When PdSi [P4/nmm] is calculated with PBE, the atomic volume is 14.5 Å3/atom. When PdSi (Pnma) is measured, the volume is 14.51 Å³/atom (diffraction).

We ran PBE on FeCo [Cmmm] and found that its atomic volume is 11.4 Å3/atom. Measurements on FeCo (Pm-3m) find a volume of 11.66 Å³/atom (diffraction).

When In2O8SbTa [Cm] is calculated with PBE, the atomic volume is 13.5 Å3/atom.

When β-GaSe [P63/mmc] is calculated with PBEsol+D3(BJ), the atomic volume is 23.8 Å3/atom. Experiment gives it a volume of 24.13 Å³/atom (diffraction).

When delta′-NNb is calculated with PBEsol, the atomic volume is 10.4 Å3/atom. Experiment gives it a volume of 10.55 Å³/atom (diffraction).

When BaNbO6PbZr [I4/mmm] is calculated with MACE-MPA-0 (machine-learned potential), the atomic volume is 14.6 Å3/atom.

When Sb2SeTe2 [R3m] is calculated with PBE+D3(BJ), the atomic volume is 29.5 Å3/atom. Measurements on Sb2SeTe2 (R-3m) find a volume of 30.32 Å³/atom (302 K, diffraction).

We ran MACE-MPA-0+D3(BJ) (machine-learned potential) on O6PbSrTiZr [Pmm2] and found that its atomic volume is 13.7 Å3/atom.

We ran MACE-MPA-0 (machine-learned potential) on fcc Ca and found that its atomic volume is 42.6 Å3/atom. Experiment gives Ca (Fm-3m) a volume of 43.93 Å³/atom (298 K, diffraction).

We ran EAM (force field) on Au3Ti [I4/mmm] (remark: doubtful: it relaxed to a cell whose proportions differ from the given one's by over 8%) and found that its atomic volume is 17.5 Å3/atom.

We ran PBEsol on KF [Fm-3m] and found that its atomic volume is 18.6 Å3/atom. As measured, it has a volume of 19.11 Å³/atom (diffraction).

When K2NbO6Ta [Imm2] is calculated with r2SCAN, the atomic volume is 12.8 Å3/atom.

When Ge2Si2TaTi [C2] is calculated with PET-OMat-S (machine-learned potential), the atomic volume is 15.4 Å3/atom.

When Cd5HgS6 [Cm] is calculated with r2SCAN, the atomic volume is 25.6 Å3/atom.

We ran PBE+D3(BJ) on GaInSe2 [P3m1] and found that its atomic volume is 26.7 Å3/atom.

We ran rSCAN on NaSbSn [P6_3mc] and found that its atomic volume is 32.0 Å3/atom.